DFT results

[GGA-PBEsol] Cs₂NaBr₃ in P3̄m1, trigonal, keeping the Cs₂NaCl₃ lattice: lowest optical phonon at the zone centre (negative if imaginary) = 52.77 cm⁻¹
[PET-OMat-S (machine-learned potential)] CaTiAsBr in Pmm2, orthorhombic: lowest optical phonon at the zone centre (negative if imaginary) = 53.00 cm⁻¹
[GGA-PBEsol] rock-salt lutetium bismuthide in Fm3̄m, cubic, under uniaxial strain of +1.6% in the [111] direction: lowest optical phonon at the zone centre (negative if imaginary) = 118.2 cm⁻¹
[r²SCAN] Ga3AlAs4 in I-42m: lowest optical phonon at the zone centre (negative if imaginary) = 85.66 cm⁻¹
[MACE-MPA-0 (machine-learned potential)] CuBiSCl₂ in Cmcm, orthorhombic, under uniaxial strain of -3% in the [010] direction: lowest optical phonon at the zone centre (negative if imaginary) = -46.55 cm⁻¹
[MEAM (force field)] MnCoNi₆ in C2/m, monoclinic: lowest optical phonon at the zone centre (negative if imaginary) = 143.0 cm⁻¹
[GGA-PBE] CaCdGeP₂ in P6₃mc, hexagonal: lowest optical phonon at the zone centre (negative if imaginary) = 32.95 cm⁻¹
[r²SCAN] ScAlN₂ in R3̄m, rhombohedral: lowest optical phonon at the zone centre (negative if imaginary) = 173.8 cm⁻¹
[GFN1-xTB (tight binding)] TaSi₅C₆ in P31m, trigonal: lowest optical phonon at the zone centre (negative if imaginary) = 129.0 cm⁻¹
[PBE+D3(BJ)] antimony telluride in R3̄m, rhombohedral, (0001) in-plane biaxial strain of -0.5%: lowest optical phonon at the zone centre (negative if imaginary) = 51.97 cm⁻¹
[PET-OMAD-S (machine-learned potential)] Al4Sb3As in Amm2, +1.6% biaxial strain in the (001) plane, other dimensions held: lowest optical phonon at the zone centre (negative if imaginary) = 54.78 cm⁻¹
[GGA-PBE] RbO₃Cl in R3m, rhombohedral, under uniaxial strain of -0.8% in the [11̄00] direction: lowest optical phonon at the zone centre (negative if imaginary) = 73.19 cm⁻¹, mean electronic relative permittivity = 2.293, long-wavelength refractive index (mean over directions) = 1.514; vs measured: unstrained RbO3Cl (R3m): refractive index = 1.484 (powder, at 589 nm, along c, grain immersion in white light)